DFT (r2SCAN) predicts that hollandite TiO2 has a high-frequency dielectric constant ε_∞ (r2SCAN) of 5.09. In experiments on TiO2 (P42/mnm), the electronic permittivity is 6.34 (average over crystal directions). DFT (r2SCAN) gives NaNbO3 (space group P63/mmc) a high-frequency dielectric constant ε_∞ (r2SCAN) of 4.37. DFT (r2SCAN) predicts that zircon (ZrSiO4) has a high-frequency dielectric constant ε_∞ (r2SCAN) of 3.88. Experimentally, it has an electronic permittivity of 3.84 (zircon, above 10^12 Hz). DFT (r2SCAN) gives Mg2NbN3 (space group Cmc21) a high-frequency dielectric constant ε_∞ (r2SCAN) of 5.25. DFT (r2SCAN) gives HgZnF4 (space group Cmc2_1) a high-frequency dielectric constant ε_∞ (r2SCAN) of 2.95. DFT (r2SCAN) gives Cs4Rb4AuTl6In5 (space group R-3) a high-frequency dielectric constant ε_∞ (r2SCAN) of 10.51. DFT (r2SCAN) predicts that Ga4As3P (space group I-42m) has a high-frequency dielectric constant ε_∞ (r2SCAN) of 10.93. Experiment gives GaP0.25As0.75 (alloy) an electronic permittivity of 10.087 (single crystal, 87 K, infrared optical measurement). DFT (r2SCAN) gives YAlO3 (space group Pnma) a high-frequency dielectric constant ε_∞ (r2SCAN) of 3.84. Measurements on YAlO3 (Pnma) find an electronic permittivity of 3.677 (orthorhombic distorted perovskite (Pbnm), single crystal, along a, 300 K, spectroscopic ellipsometry). DFT (r2SCAN) gives Rb2GeF6 (space group I-42m) a high-frequency dielectric constant ε_∞ (r2SCAN) of 1.78. DFT (r2SCAN) predicts that TeO3 (space group C2/c) has a high-frequency dielectric constant ε_∞ (r2SCAN) of 4.68. DFT (r2SCAN) gives calcite-type SrCO3 (space group R-3c) a high-frequency dielectric constant ε_∞ (r2SCAN) of 2.51. DFT (r2SCAN) gives CaGa2P2 (space group P63/mmc) a high-frequency dielectric constant ε_∞ (r2SCAN) of 10.39. DFT (r2SCAN) predicts that γ-CsPbI3 (space group Pnma) has a high-frequency dielectric constant ε_∞ (r2SCAN) of 4.98. DFT (r2SCAN) gives AlPO4 (space group I-42m) a high-frequency dielectric constant ε_∞ (r2SCAN) of 2.47. Experiment gives AlPO4 (P3221) an electronic permittivity of 2.32 (in the basal plane, optical value quoted from Weber's handbook). DFT (r2SCAN) gives Mg3As2 (space group Ia-3) a high-frequency dielectric constant ε_∞ (r2SCAN) of 7.07. DFT (r2SCAN) predicts that spinel ZnAl2Se4 has a high-frequency dielectric constant ε_∞ (r2SCAN) of 7.05. DFT (r2SCAN) gives AlBO3 (space group C2/c) a high-frequency dielectric constant ε_∞ (r2SCAN) of 3.08. DFT (r2SCAN) predicts that Ge3N4 (space group P-43m) has a high-frequency dielectric constant ε_∞ (r2SCAN) of 5.27. DFT (r2SCAN) gives ScSn2SbS6 (space group P1) a high-frequency dielectric constant ε_∞ (r2SCAN) of 8.75. DFT (r2SCAN) predicts that GeO2 (space group Fd-3m) has a high-frequency dielectric constant ε_∞ (r2SCAN) of 3.41. In the lab, GeO2 (P42/mnm) shows an electronic permittivity of 4.1 (in the basal plane). DFT (r2SCAN) gives BaSrYTaO6 (space group P4_2/n) a high-frequency dielectric constant ε_∞ (r2SCAN) of 4.16. DFT (r2SCAN) gives CdBr2Cl3 (space group P-1) a high-frequency dielectric constant ε_∞ (r2SCAN) of 3.65. DFT (r2SCAN) predicts that MgSiO3 (space group Pbcn) has a high-frequency dielectric constant ε_∞ (r2SCAN) of 2.68. When MgSiO3 (Pbca) is measured, the electronic permittivity is 2.76 (along a, 60 K, polarised infrared reflectance). DFT (r2SCAN) gives InVO4 (space group Pbcn) a high-frequency dielectric constant ε_∞ (r2SCAN) of 6.05.